Within DFT-r2SCAN, the (11-20) surface of Ga5PAs2Sb2 in R3m (6.2 Å film) is found to have a surface formation energy of 0.6 J/m2.
Within DFT-PBE, rutile tin dioxide (001) in P42/mnm (9.7 Å film) is found to have a surface formation energy of 1.7 J/m2.
MgZnSe2 in P3m1 was studied in DFT-HSE06, where its computed Eg equals 2.9 eV.
Within DFT (LDA), Cu2InScO4 (11-20) in P-3m1 (6.5 Å film) is found to have an E_vac − E_VBM of 4.9 eV.
Within r2SCANh, Hg3Zn3Se3Te2S in P31m (remark: doubtful: it includes the strain energy of another functional's geometry) is found to have an alloy formation enthalpy from the P3m1 parent compounds HgZnSeTe and HgZnSeS of -7.894 meV atom⁻¹.
Within PBE+U, antiferrodistortive STO (100) (8.3 Å film) (remark: doubtful: it includes the strain energy of another functional's geometry) is found to have a surface formation energy of 1.2 J/m2.
A two-dimensional crystal of PbSe (lead selenide) in Cmcm (1 layer) was studied in HSEsol, where its electron affinity χ equals 3.1 eV. When PbSe (Fm-3m) is measured, the electron affinity is 4.2 eV.
WGe (001) in P213 (12.5 Å film) was studied in DFT-PBE, where its computed Eg equals 0.0 eV.
A (100)-oriented film of SnSb (tin antimonide) (about 15 Å thick, with Si for the outermost Sn) was studied in DFT-PBE (remark: doubtful), where its mean density of states in a window of roughly ±0.2 eV centred on EF equals 0.384 states/eV per atom.
Within SevenNet-l3i5 (machine-learned potential), alpha-Sn in Fd-3m is found to have an average volume per atom of 37 Å3/atom. When it is measured, the volume is 34.19 Å³/atom (diffraction).
Within DFT-PBEsol, Hf2CSi in Imm2 is found to have a mean density of states in a window of roughly ±0.2 eV centred on EF of 0.717 states/eV per atom and a mean carrier speed at the Fermi energy of 3.344 10⁵ m/s.
Within DFT-PBEsol, InGa4PSb4 (010) in Cm (4.3 Å film) is found to have a computed Eg of 1.1 eV.
Within DFT-r2SCAN, AlW2 (001) in Fmmm (19.6 Å film) is found to have a mean density of states in a window of roughly ±0.2 eV centred on EF of 0.670 states/eV per atom.
Within GW (G0W0 from PBE), NaLiNb2O6 in R3 is found to have a computed Eg of 4.6 eV.
Within DFT-r2SCAN, NaAlSi (100) in P4/nmm (6.1 Å film) (remark: doubtful: it includes the strain energy of another functional's geometry) is found to have a surface formation energy of 0.8 J/m2.
WMoN2 in P3m1 was studied in DFT-PBE, where its mean density of states in a window of roughly ±0.4 eV centred on EF equals 0.365 states/eV per atom.